DFT results

| Formula | Space group | System | experiment | Theory | Remark | Result |
|---|---|---|---|---|---|---|
| Sr3Y2Cu2O5Se2 | I4/mmm, tetragonal | - | - | r²SCAN | - | harmonic average of the effective mass of holes over crystal directions 1.031 m0 |
| Ag3BiSe4 | Pmn2_1, orthorhombic | - | - | HSE | doubtful: it includes the strain energy of another functional's geometry | formation enthalpy -0.12 eV atom⁻¹ |
| CsNa2TaTeSe3 | Cm, monoclinic | - | - | WC | - | theoretical direct band gap 1.619 eV |
| Pb2CoTeO6 | R-3, rhombohedral | uniaxial strain ∥ [0001]: +3.6% | Pb2CoTeO6 (P21/c): ordered moment 2.43 μB (for Co, at 5 K, by neutron diffraction, on a powder) | GGA-PBEsol | - | largest atomic spin magnetic moment 2.540 μ_B; strain-induced change in total energy 8.147 meV atom⁻¹; applied uniaxial stress (σ > 0 for tension) 5.829 GPa |